Simulation summary

Pd2ScSb (space group Fm-3m, no. 225) by r²SCAN -> volume 17.7 Å³/atom
Au7Mn (space group Fm-3m, no. 225) by r²SCAN -> volume 17.4 Å³/atom
PaYCs2Se4 (space group P2/m, no. 10) by r2SCAN+rVV10 -> volume 32.5 Å³/atom
NbAg3Cl2F6 (space group C2/m, no. 12) by r²SCAN -> volume 18.3 Å³/atom
fluorite-type Ga2Pt (space group Fm-3m, no. 225) by r²SCAN -> volume 17.4 Å³/atom; vs measured: volume = 17.21 Å³/atom (diffraction)
EuAl2O(BO3)2 (space group R32) by r²SCAN -> volume 13.9 Å³/atom
Bi2Mg5 (space group C2/c, no. 15) by r2SCAN+rVV10 -> volume 25.0 Å³/atom
H2TeO4 (space group Pc) by r2SCAN+rVV10 -> volume 9.5 Å³/atom
Mn4WTa (space group F-43m, no. 216) by r²SCAN -> volume 13.2 Å³/atom
Al9CuSc2 (space group P4/mmm, no. 123) by r²SCAN -> volume 16.3 Å³/atom
CuRuZr3 (space group Cmcm, no. 63) by r²SCAN -> volume 18.5 Å³/atom
Np2PON (space group P3m1, no. 156) by r²SCAN -> volume 16.9 Å³/atom
NpInTl2I6 (space group R3, no. 146) by r2SCAN+rVV10 -> volume 45.8 Å³/atom
Zn9Rh2Ca3 (space group Immm, no. 71) by r²SCAN -> volume 17.8 Å³/atom
W3Ta4 (space group Cm, no. 8) by r²SCAN -> volume 17.0 Å³/atom
PdNb2Ta2 (space group Fmmm, no. 69) by r²SCAN -> volume 17.3 Å³/atom
GaLiK2F6 (space group Fm-3m, no. 225) by r²SCAN -> volume 12.4 Å³/atom
SrHAt (space group P4/nmm, no. 129) by r2SCAN+rVV10 -> volume 27.8 Å³/atom
Al6PtLa2Ge4 (space group R-3m, no. 166) by r²SCAN -> volume 21.2 Å³/atom
PtTl2Br4Cl2 (space group C2/m, no. 12) by r2SCAN+rVV10 -> volume 28.0 Å³/atom
Zn9Au2Ag3 (space group C2/m, no. 12) by r²SCAN -> volume 15.8 Å³/atom
PbCo13La6 (space group I4/mcm, no. 140) by r²SCAN -> volume 19.1 Å³/atom
Ca2AlSi (space group Amm2) by r²SCAN -> volume 26.0 Å³/atom
Ru2MgGe (space group Fm-3m, no. 225) by r²SCAN -> volume 13.8 Å³/atom
Pt2Rb3O4 (space group Cmcm, no. 63) by r²SCAN -> volume 19.8 Å³/atom
VSr2N3 (space group Cmce, no. 64) by r²SCAN -> volume 16.1 Å³/atom
Fe2Rh3Si (space group Cmmm) by r²SCAN -> volume 13.1 Å³/atom
Cu3GeBr2F6 (space group C2/m, no. 12) by r2SCAN+U -> volume 15.1 Å³/atom
Sn2CuPd5 (space group Pbam, no. 55) by r²SCAN -> volume 15.7 Å³/atom
CoMoTa2 (space group P4/mmm, no. 123) by r²SCAN -> volume 15.6 Å³/atom
delta-ZnAu2C4N4 by r²SCAN -> volume 18.8 Å³/atom; vs measured: volume = 18.57 Å³/atom (293 K, diffraction)
ZrCuGa (space group P-6m2) by r²SCAN -> volume 16.5 Å³/atom